Calculated properties

In experiments on CuCsO2 (Cmcm), the volume is 21.59 Å³/atom (diffraction). Within r2SCAN+rVV10, orthorhombic CuCsO2 (Cmcm) is found to have a volume of 20.4 Å³ per atom.
Within r2SCAN meta-GGA, rhombohedral InCdLa6 (R32) is found to have a volume of 32.6 Å³ per atom.